Task: estimate the HSE03 result for the (010) surface of TiMoAl2 (Imm2) (6.3 Å film) (remark: doubtful: it includes the strain energy of another functional's geometry).
Answer: E_surf 1.99 J/m²

Q: What does r2SCAN give for rhombohedral Bi2SbTe(11-20) surface (R-3m, rhombohedral) (t_film = 6.9 Å)?
A: The computed Eg is 0.00 eV.

Task: estimate the HSE12 result for tetragonal Cd2Au4Ca(100) surface (I4/mmm, tetragonal) (t_film = 3.5 Å) (remark: doubtful: it includes the strain energy of another functional's geometry).
Answer: E_surf 0.99 J/m²

Q: What does r2SCAN give for monoclinic SnZn2As3 (Cc, monoclinic)?
A: The cell parameter a is 7.093 Å, the b-axis lattice constant is 12.26 Å, the cell length c is 7.051 Å, the mass per unit volume is 5.445 g cm⁻³, the mean NN distance is 2.472 Å and the β (conventional cell) is 109.3 deg.

Task: estimate the HSE06 result for hexagonal Al2Ir(10-10) surface (P-62m, hexagonal) (t_film = 6.1 Å).
Answer: E_vac − EF 4.69 eV

As measured, GaTe (P63/mmc) has a smallest direct gap of 1.45 eV (film, optical transmission).
Task: estimate the LDA result for Ir_Te in hexagonal GaTe (1 out of 16).
Answer: computed largest gap near EF 0.403 eV and computed energy of the lowest unoccupied state relative to the highest occupied state 0.000 eV

Task: estimate the r2SCAN+D3(BJ)-ATM result for Ga_Si (next to 4 Pt, 3 Si and 3 Ti) in orthorhombic PtTiSi2 (Pmn2_1, orthorhombic) (1 out of 16).
Answer: N(E) within ~0.4 eV of EF 0.421 states/eV per atom

Q: What does r2SCAN give for Al_Ga (q = 0) (site 1 of 2) in orthorhombic Al2Ga3InP6 (C222, orthorhombic) (simulation box of 24 atoms)?
A: The computed largest gap near EF is 1.877 eV and the computed energy of the lowest unoccupied state relative to the highest occupied state is 1.877 eV.

Q: What does PBEsol give for monoclinic Ba2GeNAs(010) surface (P2_1/m, monoclinic) (t_film = 10.4 Å)?
A: The EA is 2.76 eV.

Q: What does vdW-DF2 give for a neutral Sc-on-Ir antisite (site 1 of 3) in Sc6Ir5Pt (Cmmm) (36-atom cell, from the pure elements) (remark: doubtful: it includes the strain energy of another functional's geometry)?
A: The defect formation energy is 3.33 eV.

Q: What does LDA give for trigonal Fe6SiGe2 (P31m, trigonal)?
A: The N(E) within ~0.4 eV of EF is 0.706 states/eV per atom, the spin polarisation near the Fermi level is -69.30 % and the largest local magnetic moment (spin contribution) is 2.469 μB.

Task: estimate the r2SCAN result for Sc_i (q = 0) in tetragonal HfSc3Mg2 (P4/mmm, tetragonal) (simulation box of 24 atoms).
Answer: largest host-atom relaxation distance 2.991 Å